DFT results

Mg6S5Se (P-3m1, #164) | DFT-PBEsol | bulk modulus: 76 GPa
Ti6AlSb2 (P-62m, #189) | DFT-PBEsol | bulk modulus: 120 GPa
Cu3AgGe2S4Te2 (P1, #1) | DFT-PBEsol | bulk modulus: 70 GPa
MnCoNiZn (F-43m) | DFT-HSE06 (remark: doubtful) | bulk modulus: 108 GPa
VNiSi (Imma, #74) | DFT-HSE06 | bulk modulus: 232 GPa
HfTiMnRu (P4mm, #99) | DFT-PBEsol | bulk modulus: 198 GPa
zirconium germanate (ZrGeO4) (Cmmm, #65) | DFT-PBEsol | bulk modulus: 218 GPa; vs expt.: ZrGeO4 (I41/a): bulk modulus = 238 GPa (high-pressure angle-dispersive powder X-ray diffraction)
Y3CuPd2In3 (P-6, #174) | DFT-PBEsol | bulk modulus: 94 GPa
Ca3MgPAsI2 (Pm, #6) | DFT-HSE06 | bulk modulus: 31 GPa
Ta2TiC3 (I4/mmm, #139) | PET-OMAD-S (machine-learned potential) | bulk modulus: 291 GPa
LiMgP (R-3m) | PET-OMAD-S+D3(BJ) (machine-learned potential) | bulk modulus: 58 GPa
TaNb5Ir2 (I4/mmm) | DFT-r2SCAN | bulk modulus: 224 GPa
Pd5Al3 (Cmmm, #65) | DFT-PBEsol | bulk modulus: 178 GPa
Rb2KTeH (P4/mmm, #123) | DFT-PBEsol | bulk modulus: 16 GPa
Mg2ScZrAu2In2 (P-4m2, #115) | DFT-PBEsol | bulk modulus: 92 GPa
InGa5Sb3As3 (P3m1, #156) | PET-MAD-S 1.6 (machine-learned potential) | bulk modulus: 55 GPa
CsRhS2 (Immm, #71) | PET-OMat-S (machine-learned potential) | bulk modulus: 24 GPa
Sn5Ge4Si (I-4, #82) | MACE-MPA-0 (machine-learned potential) | bulk modulus: 56 GPa
Cu2ZnHfSe4 (I-42m, #121) | MACE-MPA-0 (machine-learned potential) | bulk modulus: 59 GPa
Ra2SrSeS2 (C2/c, #15) | DFT-PBEsol | bulk modulus: 43 GPa
Sn2PtSe3S3 (P1, #1) | rVV10 | bulk modulus: 37 GPa
LuHfN (P-6m2, #187) | DFT-HSE06 | bulk modulus: 130 GPa
Nb2Mo3Si (Cmmm, #65) | DFT-PBEsol | bulk modulus: 231 GPa
Sn5GeSiC (Pm, #6) | PET-OMAD-S (machine-learned potential) | bulk modulus: 56 GPa